Calculated properties

## SrPtGe3 (I4mm, No. 107)
r2SCAN results
density of states within about 0.2 eV of the Fermi level: 0.316 states/eV per atom

## Ir2InPb (P4/mmm, No. 123)
MS-PBEl results
density of states within about 0.2 eV of the Fermi level: 0.347 states/eV per atom
mean Fermi velocity: 7.527 10⁵ m/s

## ZrAuHg4 (P6/mmm, No. 191)
OFR2 results
density of states within about 0.2 eV of the Fermi level: 0.488 states/eV per atom

## ZrTaV4 (F-43m, No. 216)
r2SCAN results
density of states within about 0.2 eV of the Fermi level: 1.832 states/eV per atom
Drude plasma energy (mean over directions): 3.547 eV
resistivity times mean free path, ρλ (mean over directions): 7.876 10⁻¹⁶ Ω m²

## rock-salt ZrN (Fm-3m), +3% biaxial strain in the (111) plane, other dimensions held
r2SCAN+D3(BJ) results
density of states within about 0.2 eV of the Fermi level: 0.339 states/eV per atom
mean Fermi velocity: 9.900 10⁵ m/s
Drude plasma energy (mean over directions): 8.498 eV
Drude plasma energy (in the basal plane): 8.485 eV
Drude plasma energy (along c): 8.523 eV
resistivity times mean free path, ρλ (mean over directions): 6.987 10⁻¹⁶ Ω m²
experiment: ZrN (Fm-3m): plasma energy 7.35 eV (film, 295 K, Drude-Lorentz fit to published optical spectra), plasma energy 8.08 eV (film, Drude-Lorentz fit to a published dielectric function), plasma energy 7.66 eV (film, 295 K, Drude-Lorentz fit to published optical spectra)

## WAl5 (R32, No. 155)
LDA (VWN) results
density of states within about 0.2 eV of the Fermi level: 0.264 states/eV per atom

## NbVS3Te (P3m1)
rVV10+SOC results
density of states within about 0.2 eV of the Fermi level: 0.607 states/eV per atom
largest spin moment on one atom: 0.760 μB
largest orbital moment on one atom, in size: 0.009 μB

## NaCuGa2O4 (P-6m2, No. 187)
mBEEF results
density of states within about 0.2 eV of the Fermi level: 0.159 states/eV per atom

## LaAgIn5 (P4/mmm, No. 123)
LDA results
density of states within about 0.2 eV of the Fermi level: 0.445 states/eV per atom

## Ag2Al (Fm-3m, No. 225)
BLYP results
density of states within about 0.2 eV of the Fermi level: 0.444 states/eV per atom
mean Fermi velocity: 10.69 10⁵ m/s

## Sc4IrAu (P4/mmm)
TM results
density of states within about 0.2 eV of the Fermi level: 1.326 states/eV per atom
spin polarisation near the Fermi level: 23.45 %
largest spin moment on one atom: 0.188 μB

## HfPtCu2 (P4/mmm, No. 123)
HSE12s results
density of states within about 0.2 eV of the Fermi level: 0.756 states/eV per atom
mean Fermi velocity: 3.881 10⁵ m/s

## Sc2SbBi (P63/mmc, No. 194), +1.5% isotropic strain within the (0001) plane
HSE06 results
density of states within about 0.2 eV of the Fermi level: 0.142 states/eV per atom
energy relative to the unstrained cell: 4.067 meV/atom
mean in-plane stress, positive in tension: 1.569 GPa

## LaTiPt2Zn (I-4m2, No. 119), +2.25% isotropic strain within the (100) plane
OFR2 results
density of states within about 0.2 eV of the Fermi level: 0.983 states/eV per atom

## Zr3Cu4Ge2 (P-62m, No. 189)
r2SCAN results
density of states within about 0.2 eV of the Fermi level: 0.344 states/eV per atom

## BaAu2B2 (I4/mmm, No. 139)
r2SCAN results
density of states within about 0.2 eV of the Fermi level: 0.333 states/eV per atom
Drude plasma energy (mean over directions): 5.443 eV
Drude plasma energy (in the basal plane): 6.104 eV
Drude plasma energy (along c): 3.790 eV
resistivity times mean free path, ρλ (mean over directions): 14.20 10⁻¹⁶ Ω m²
resistivity times mean free path, ρλ (in the basal plane): 11.99 10⁻¹⁶ Ω m²